DFT results

With PBEsol+SOC, we obtain for YScAu2Ge2 (space group P3m1) a density of states within about 0.2 eV of the Fermi level of 0.290 states/eV per atom.
In experiments on HfN (Fm-3m), the plasma energy is 8.09 eV (film, 295 K, Drude-Lorentz fit to published optical spectra) and the plasma energy is 7.3 eV (film, 295 K, Drude-Lorentz fit to published optical spectra). With r2SCAN+SOC, we obtain for rock-salt HfN (space group Fm-3m) (-0.8% uniaxial strain along [111]) a density of states within about 0.2 eV of the Fermi level of 0.288 states/eV per atom, a mean Fermi velocity of 11.06 10⁵ m/s, a Drude plasma energy (mean over directions) of 9.194 eV, a Drude plasma energy (in the basal plane) of 9.203 eV, a Drude plasma energy (along c) of 9.177 eV and a resistivity times mean free path, ρλ (mean over directions) of 6.797 10⁻¹⁶ Ω m².
Calculations on MoSc₂Si₅ (space group I4mm) with HSE06 hybrid DFT yield a density of states within about 0.2 eV of the Fermi level of 0.415 states/eV per atom.
Calculations on AlZn₂Pt (space group P6₃/mmc) with HSE06 hybrid DFT yield a density of states within about 0.2 eV of the Fermi level of 0.188 states/eV per atom.
With HSE06 hybrid DFT, we obtain for Al3Pt (space group Pm-3m) a density of states within about 0.2 eV of the Fermi level of 0.357 states/eV per atom and a mean Fermi velocity of 8.028 10⁵ m/s.
With DFT (PBEsol), we obtain for AlAg₂Sr (space group R3m) a density of states within about 0.2 eV of the Fermi level of 0.531 states/eV per atom, a mean Fermi velocity of 6.589 10⁵ m/s, a shear modulus (Hill average) of 14.38 GPa, a Young's modulus (Hill average) of 39.01 GPa, an elastic constant C11 of 98.33 GPa and an elastic constant C12 of 39.52 GPa.
Calculations on CdYLa₂ (space group P4/mmm) with r2SCAN meta-GGA (remark: doubtful) yield a density of states within about 0.2 eV of the Fermi level of 1.318 states/eV per atom.
Calculations on Y₄AsS₃ (space group I4/mmm) (fixed Y₄SbS₃ cell) with DFT (PBEsol) yield a density of states within about 0.2 eV of the Fermi level of 0.424 states/eV per atom.
With DFT-LDA, we obtain for Ru5Ni (space group P-6m2) (at 20 GPa) a density of states within about 0.2 eV of the Fermi level of 0.866 states/eV per atom.
Calculations on PtRhFeV (space group Pmmm) with DFT-LDA (remark: doubtful) yield a density of states within about 0.2 eV of the Fermi level of 0.684 states/eV per atom, a mean Fermi velocity of 3.170 10⁵ m/s, a spin polarisation near the Fermi level of -49.43 % and a largest spin moment on one atom of 2.386 μB.
Calculations on AuAg2 (space group C2/m) (-0.75% biaxial strain in the (001) plane) with DFT (PBEsol) yield a density of states within about 0.2 eV of the Fermi level of 0.262 states/eV per atom, an energy relative to the unstrained cell of 0.860 meV/atom and a mean in-plane stress, positive in tension of -1.204 GPa.
Calculations on Ga₅RhSc (space group P4/mmm) with DFT (PBEsol) yield a density of states within about 0.2 eV of the Fermi level of 0.296 states/eV per atom, a shear modulus (Hill average) of 46.16 GPa, a Young's modulus (Hill average) of 120.6 GPa, an elastic constant C11 of 178.6 GPa, an elastic constant C12 of 43.00 GPa and an elastic constant C13 of 79.42 GPa.
Measurements on Ti (P63/mmc) find a shear modulus of 44 GPa (hexagonal), a Young's modulus of 103 GPa, a C11 of 162.4 GPa (single crystal) and a C12 of 92 GPa (α, hexagonal close-packed, single crystal, 298 K, adiabatic). With DFT (PBEsol), we obtain for hexagonal close-packed titanium a density of states within about 0.2 eV of the Fermi level of 1.138 states/eV per atom, a mean Fermi velocity of 2.535 10⁵ m/s, a shear modulus (Hill average) of 44.56 GPa, a Young's modulus (Hill average) of 118.8 GPa, an elastic constant C11 of 177.8 GPa and an elastic constant C12 of 92.34 GPa.
Calculations on Nb3VCN2 (space group Immm) with optB86b-vdW yield a density of states within about 0.2 eV of the Fermi level of 0.549 states/eV per atom.
Calculations on Ti4GaSn (space group P-6m2) with HSE12s yield a density of states within about 0.2 eV of the Fermi level of 0.537 states/eV per atom, a shear modulus (Hill average) of 75.55 GPa, a Young's modulus (Hill average) of 190.7 GPa, an elastic constant C11 of 244.4 GPa, an elastic constant C12 of 122.3 GPa and an elastic constant C13 of 48.20 GPa.
With MS0, we obtain for PdIn2 (space group I4/mcm) (-0.8% biaxial strain in the (100) plane) a density of states within about 0.2 eV of the Fermi level of 0.360 states/eV per atom.
Calculations on Al₃WHf₂ (space group R3̄m) (uniaxial [0001] strain of +1.5%) with SG4 yield a density of states within about 0.2 eV of the Fermi level of 0.646 states/eV per atom, an energy relative to the unstrained cell of 2.678 meV/atom and a uniaxial stress, positive in tension of 3.407 GPa.
Calculations on PbGe₄ (space group R3m) with OFR2 yield a density of states within about 0.2 eV of the Fermi level of 0.102 states/eV per atom.
Calculations on Al₂Pd₂MgCa (space group P3̄m1) with WC yield a density of states within about 0.2 eV of the Fermi level of 0.418 states/eV per atom.
With r2SCAN meta-GGA, we obtain for In3AuP4 (space group I-42m) a density of states within about 0.2 eV of the Fermi level of 0.517 states/eV per atom.
Calculations on CoNb₂ (space group I4/mcm) (+1.5% (110) biaxial strain) with r2SCAN meta-GGA yield a density of states within about 0.2 eV of the Fermi level of 0.867 states/eV per atom, an energy relative to the unstrained cell of 4.522 meV/atom and a mean in-plane stress, positive in tension of 3.115 GPa.
With LDA+SOC, we obtain for Pd₃Rh (space group I4/mmm) a density of states within about 0.2 eV of the Fermi level of 1.972 states/eV per atom, a largest spin moment on one atom of 0.499 μB and a largest orbital moment on one atom, in size of 0.031 μB.
With HLE17, we obtain for RuTi₃ (space group Immm) a density of states within about 0.2 eV of the Fermi level of 1.265 states/eV per atom and a mean Fermi velocity of 2.533 10⁵ m/s.
Calculations on L1₁-ordered CuPt (+3% (112̄0) biaxial strain) with DFT-LDA yield a density of states within about 0.2 eV of the Fermi level of 0.452 states/eV per atom and a mean Fermi velocity of 7.236 10⁵ m/s.
With DFT (PBEsol), we obtain for Ir₆CoFe₂ (space group P3̄1m) ((0001) in-plane biaxial strain of +4.5%, no out-of-plane cell relaxation) a density of states within about 0.2 eV of the Fermi level of 1.073 states/eV per atom, a spin polarisation near the Fermi level of -10.67 %, a largest spin moment on one atom of 2.780 μB, an energy relative to the unstrained cell of 113.8 meV/atom and a mean in-plane stress, positive in tension of 27.09 GPa.
Calculations on Al₃InN₂As₂ (space group P3m1) (-0.5% (112̄0) biaxial strain) with vdW-DF2 yield a density of states within about 0.2 eV of the Fermi level of 0.082 states/eV per atom, an energy relative to the unstrained cell of 0.418 meV/atom and a mean in-plane stress, positive in tension of -0.681 GPa.
Calculations on ZnRhPtTi (space group I4̄m2) with r2SCAN+rVV10 yield a density of states within about 0.2 eV of the Fermi level of 0.328 states/eV per atom and a mean Fermi velocity of 6.150 10⁵ m/s.
Calculations on Mo₃Co (space group Immm) (uniaxial [001] strain of +1%) with r2SCAN+rVV10 yield a density of states within about 0.2 eV of the Fermi level of 0.739 states/eV per atom, a mean Fermi velocity of 4.589 10⁵ m/s, a spin polarisation near the Fermi level of 6.62 %, a largest spin moment on one atom of 1.859 μB, an energy relative to the unstrained cell of 1.058 meV/atom and a uniaxial stress, positive in tension of 2.496 GPa.
Calculations on Cd₂Cu₂MgSr (space group P3̄m1) with r2SCAN-L yield a density of states within about 0.2 eV of the Fermi level of 0.442 states/eV per atom.
Calculations on TaTi2SiC4 (space group P3m1) (at 4.5 GPa) with DFT-LDA yield a density of states within about 0.2 eV of the Fermi level of 0.472 states/eV per atom.
With vdW-DF3-opt1, we obtain for layered MoLiO₂ (space group R3̄m) a density of states within about 0.2 eV of the Fermi level of 0.246 states/eV per atom and a mean Fermi velocity of 6.514 10⁵ m/s.
Calculations on Al₂In₂PN₃ (space group P3m1) with DFT (PBEsol) yield a density of states within about 0.2 eV of the Fermi level of 0.071 states/eV per atom.